Formula	Symmetry	experiment	Theory	V/N [Å³/atom]
K₂CdSnBi₂	P3m1	-	optB86b-vdW	40
BaPdAlSi₂	I4mm	-	DFT (PBEsol)	20
rhombohedral perovskite LaAlO₃	-	volume = 11.05 Å³/atom (diffraction)	DFT (PBEsol)	11
Na3SH	Pm-3m	-	PET-OMat-S (machine-learned potential)	17